DFT results

RPBE run on Pt2AuGa3 (space group C2) finished: computed band gap = 0.00 eV
GGA-PBEsol run on Bi₆Te₆Se₂S, two-dimensional crystal (remark: doubtful: it includes the strain energy of another functional's geometry) finished: energy of mixing from Bi2Te2Se and Bi2Te2S as such sheets = 2.346 meV/atom
DFT-LDA run on trigonal Mo₃WN₄ (space group P3̄m1), point defect Mo_{W}×, 32-atom cell finished: density of states within about 0.4 eV of the Fermi level = 0.421 states/eV per atom
DFT-LDA run on trigonal Al₃NiPd (space group P3m1), (112̄0) slab, 8.1 Å film finished: work function = 4.84 eV
HSE06@PBE run on trigonal Al₂GaAs₂P (space group P3m1), (112̄0) slab, 5.9 Å film finished: ionization potential = 5.80 eV
BLYP run on orthorhombic Mo₅W₃ (space group Pmmm), point defect Nb_{W} (next to 6 Mo and 2 W), 16.7% Nb finished: density of states within about 0.4 eV of the Fermi level = 0.560 states/eV per atom
MACE-MPA-0 (machine-learned potential) run on AlN (space group Fm-3m) finished: volume = 8.3 Å³ per atom [experiment: AlN (P63mc): volume 10.43 Å³/atom (diffraction)]
PET-OMAD-S (machine-learned potential) run on monoclinic Ga₂Al₃In₃As₈ (space group Pm) finished: bulk modulus = 61 GPa
MACE-MPA-0 (machine-learned potential) run on orthorhombic Ga₃InPAs₂Sb (space group Pmm2) finished: shear modulus (Hill average) = 28.55 GPa, Young's modulus (Hill average) = 73.55 GPa, highest zone-centre vibration of the computed cell = 324.5 cm⁻¹, energy of mixing from In4PAs2Sb and Ga4PAs2Sb in the Pmm2 structure = 1.952 meV/atom, Poisson's ratio (Hill average) = 0.288, Vickers hardness (empirical estimate) = 4.311 GPa
HSE06@PBE run on monoclinic PtZrS₂Se₂ (space group Pm), two-dimensional crystal, 1 layer finished: computed band gap = 1.21 eV
GGA-PBE run on Ga3Ge2 (space group R-3m) finished: lattice constant a = 3.011 Å, lattice constant c = 36.69 Å, density = 6.127 g/cm³, mean distance to the nearest neighbour = 2.990 Å, shortest distance between two atoms = 2.979 Å
r²SCAN run on LiPd7 (space group Fm-3m), neutral Pd vacancy (next to 2 Li and 10 Pd), 32-atom cell, Pd-rich finished: formation energy = 1.26 eV
GGA-PBE run on hexagonal MoP, (112̄0) slab, 11.2 Å film finished: work function = 4.46 eV
PBE+D3(BJ) run on monoclinic Sb₂SeSTe (space group P2/m), two-dimensional crystal, 3 layers finished: mean distance to the nearest neighbour = 2.792 Å, height between the outermost atoms = 26.30 Å, mean spacing of the layers = 9.529 Å
r²SCAN run on trigonal Mg₃SSeTe (space group P3m1), (112̄0) slab, 8.5 Å film (remark: doubtful: it includes the strain energy of another functional's geometry) finished: surface energy = 0.43 J/m²
GGA-PBEsol run on cubic HfSiO₄ (space group F4̄3m), point defect V_{Si}×, 24-atom cell finished: mean outward shift of the defect site's first shell of neighbours = -0.111 Å, largest shift of a host atom = 0.607 Å
GGA-PBEsol run on rhombohedral Zn₅SeTe₄ (space group R3m), (112̄0) slab, 6.4 Å film finished: computed band gap = 1.52 eV
r²SCAN run on rhombohedral In₂CS (space group R3m) finished: volume = 21.0 Å³ per atom
PBE+D3(BJ) run on trigonal MoWS₃Te (space group P3m1) finished: lattice constant a = 3.237 Å, lattice constant c = 24.91 Å
GGA-PBEsol run on trigonal Al₃In₃SbP₂As₃ (space group P31m), point defect Ga_{Al}, 1 in 9 finished: lattice constant a = 7.178 Å, lattice constant c = 6.824 Å, mean distance from the doped site to its 4 nearest neighbours = 2.495 Å, change in volume per atom = -0.036 %
MACE-MPA-0 (machine-learned potential) run on rhombohedral GaScN₂ (space group R3̄m), point defect Oᵢ×, 28-atom cell, from the pure elements finished: formation energy = 0.81 eV
GGA-PBE run on alpha-MoSi2 (space group I4/mmm), Sb substituting for Si, 1 in 18 finished: lattice constant a = 3.248 Å, lattice constant c = 7.942 Å, mean distance from the doped site to its 10 nearest neighbours = 2.715 Å, change in volume per atom = 2.803 %
vdW-DF-cx run on rhombohedral MgNSe₃ (space group R3̄), point defect O_{N}, 25% O finished: density of states within about 0.4 eV of the Fermi level = 0.208 states/eV per atom
GGA-PBEsol run on Li3AgCl4 (space group Pm-3m) finished: highest zone-centre vibration of the computed cell = 232.1 cm⁻¹, energy of mixing from LiCl and AgCl in the Fm-3m structure = 27.05 meV/atom